Calculated properties

crystal	theory	elastic constant C12 [GPa]	elastic constant C44 [GPa]	largest spin moment on one atom [μB]	Poisson's ratio (Hill average)	longitudinal speed of sound in a polycrystal [km/s]	transverse speed of sound in a polycrystal [km/s]	measured
β-cobalt metal	revPBE	159.3	135.7	1.672	0.292	6.047	3.277	C12 = 160 GPa (298 K), C44 = 92 GPa (298 K), Poisson's ratio = 0.337 (β (fcc), 298 K); Co (cubic close-packed (fcc), nanocrystalline, Fm-3m): ordered moment = 1.8 μB (film, 21.6 nm, for Co, 300 K, SQUID magnetometry); Co (fcc + hcp): transverse speed of sound = 2.98 km/s (polycrystal, cast, mixed 33% fcc and 67% hcp); Co (hcp, P63/mmc): longitudinal speed of sound = 5730 m/s (293 K)
nickel (Ni)	LDA	216.8	166.2	0.565	0.305	6.582	3.488	C12 = 143.2 GPa (single crystal, 303 K, rectangular parallelepiped resonance), C44 = 125 GPa (cubic, single crystal, 298 K), ordered moment = 0.6 μB (for Ni, reduced to saturation at 0 K), Poisson's ratio = 0.3 (annealed), longitudinal speed of sound = 5814 m/s, or 5.814 km/s (293 K, unmagnetised, hard), transverse speed of sound = 3 km/s (isotropic)